Simulation summary

Within MACE-MPA-0 (machine-learned potential), NbTiO₄ in P2₁/c, No. 14 is found to have a K0 of 191 GPa.

Within r2SCAN meta-GGA, Ga2SbAs in P-4m2 is found to have an atomic volume of 26 Å³/atom.

CoNiCu₂ in P4mm, No. 99 was studied in DFT (PBEsol), where its ΔEf equals 0.0 eV per atom.

Within HSE06@PBE, Mg₃Be₃Zn₂S₈ in C2/m, No. 12 (at 4 GPa) is found to have a calculated electronic band gap of 1.9 eV.

A sheet of ZrSeTe was studied in r2SCAN meta-GGA (remark: doubtful), where its electron affinity (EA) equals 5.2 eV.

ZnBi₂MnO₆ in R3, No. 146 was studied in PBE+U, where its lattice parameter along the a axis equals 5.610 angstrom and its c-axis length equals 13.89 angstrom.

Experimentally, ZnV2O6 (monoclinic ambient phase, C2/m) has a = 9.265, b = 3.524, c = 6.589 Å (300 K, powder XRD, on the paper's own axes). Experimentally, unstrained ZnV2O6 (C2) has a density of 4.38 g/cm³ (single crystal, X-ray density). Within r2SCAN meta-GGA, brannerite-type ZnV₂O₆ in C2/m, No. 12 (-1.6% biaxial strain in the (001) plane) is found to have a lattice parameter along the a axis of 9.106 angstrom, a b of 3.441 angstrom, a c-axis length of 6.701 angstrom, a density of 4.451 g/cc, a ⟨dNN⟩ of 1.742 angstrom and a d_min(Zn–first shell) of 1.973 angstrom.

Mo₂Ru₅Co in Amm2, No. 38 was studied in LAK, where its average DOS within approximately ±0.2 eV of the Fermi level equals 0.777 states/eV per atom.